Calculated properties

Within LDA, Al3B2P4As (Cm, #8) (remark: doubtful) is found to have a hole mass (harmonic mean over directions) of 0.417 m_e. Within r²SCAN, Sr4AsPClBr (P2/m, #10) (remark: doubtful) is found to have a mean electron mass of 0.45 electron masses. The (010) surface of RbAu2PSe4 (I222, #23) (12.0 Å film) was studied in r2SCAN+D3(BJ)-ATM, where its electron affinity equals 3.53 eV. The (010) surface of In4GaPSb4 (Cm, #8) (8.9 Å film) was studied in HISS, where its calculated band gap equals 1.59 eV. Within HSE06, the (0001) surface of Lu2O3 (R-3c, #167) (7.4 Å film) is found to have an electron affinity of 1.16 eV. Experiment gives Lu2O3 (Ia-3) an electron affinity of 2 eV. PbB2O3F2 (P31m) was studied in TPSS, where its hole mass (harmonic mean over directions) equals 1.705 m_e. Within HSE06, Ag2HgSiSeTe3 (Cm) is found to have a calculated smallest direct gap of 0.852 eV. GeS2 (Fdd2) was studied in r²SCAN, where its volume equals 27.8 Å³ per atom. As measured, GeS2 (Fdd2) has a volume of 24.82 Å³/atom (diffraction).